First-principles data

formula; space group; system; method; remark; cell volume per atom [Å^3/atom]; expt.
Ga2B2As3Sb; P3m1, trigonal; -; r2SCAN; -; 19.3; -
Mg6Te5Se; C2/m, monoclinic; [010] axis strained uniaxially by -3.6%; LAK; -; 25.5; -
Pt4Au2Ag3; C2/m; -; PET-OMat-S (machine-learned potential); -; 16.7; -
HfSi2C3; P3m1; at 6 GPa; MACE-MPA-0 (machine-learned potential); -; 11.9; -
ZrNi2; Fd-3m; -; mBEEF; -; 13.6; volume = 13.78 Å³/atom (diffraction)
Ta4Nb7; P-1, triclinic; -1.5% isotropic strain within the (001) plane; PET-MAD-S 1.6 (machine-learned potential); -; 18.1; -
Hf4NiGa; P4/mcc; -; r2SCAN; -; 18.7; -
K2LaSbTe3S; Pm, monoclinic; -; r2SCAN+D3(BJ)+SOC; -; 34.8; -
InGaAl3Sb5; Cm, monoclinic; +0.8% isotropic strain within the (001) plane; PBEsol; -; 30.4; -
Cu4Al3; Immm, orthorhombic; -; PET-MAD-S 1.6 (machine-learned potential); -; 12.9; -
Pb5SnSe6; C2/m; -; WC; -; 28.6; -
NiMoF6; R-3, rhombohedral; [0001] axis strained uniaxially by +2.4%; r2SCAN; -; 12.6; -
Pt2Cu3Al5; P4/mmm; +2.4% uniaxial strain along [110]; MACE-MPA-0 (machine-learned potential); -; 13.9; -
InAt; Fm-3m; -; HSE06; -; 45.1; -
C10H12N2O8S2; P-1, triclinic; under 2 GPa pressure; r2SCAN+rVV10; doubtful: the cell isn't fully relaxed; 9.2; C10H12N2O8S2 (P-1) at ambient pressure: volume = 10.53 Å³/atom (diffraction)
Zn2HgS2Te; I-4m2, tetragonal; -; Stillinger-Weber (force field); -; 24.5; -
C9H3BCl4F2N2; P-1, triclinic; under 3 GPa pressure; r2SCAN+D3(BJ); -; 11.6; C9H3BCl4F2N2 (P-1) at ambient pressure: volume = 13.74 Å³/atom (90 K, diffraction)
L12 PtCu3; -; -; rVV10; -; 13.2; -
Zr3V; Cmcm, orthorhombic; -; PET-OMat-S (machine-learned potential); -; 21.0; -
SnGe3S4; Pmmm, orthorhombic; under 0.5 GPa pressure; SevenNet-l3i5 (machine-learned potential); -; 21.3; -
Ti2V2C3; R3m, rhombohedral; -1% isotropic strain within the (0001) plane; PBEsol; -; 10.2; -
Ta3Ni; Pm-3n; -; HSE06; -; 16.2; -
copper fluorosilicate; P-1, triclinic; -; SevenNet-l3i5 (machine-learned potential); -; 11.4; -
AgCu3Al3; R3m; -; PBEsol; -; 13.9; -
Cu2CaSiSSe3; Cm, monoclinic; -; PBEsol; -; 21.6; -
Au2HgGeS4; I-42m, tetragonal; -; optPBE-vdW; -; 24.0; -
BaAg2GeSe2Te2; Fmm2, orthorhombic; -; PBEsol; -; 28.4; -
Mo6NiGa; Pm-3, cubic; -; LDA; -; 14.1; -
C10H12As2O4; P-1, triclinic; -; r2SCAN+D3(BJ); -; 10.7; -
Mg2NiS4; Imma, orthorhombic; -; LDA; -; 18.2; -
In4GaN5; I-4, tetragonal; +2.4% isotropic strain within the (001) plane; PBEsol; -; 14.8; -
Ag7Cu; C2/m, monoclinic; -; EAM (force field); -; 16.6; -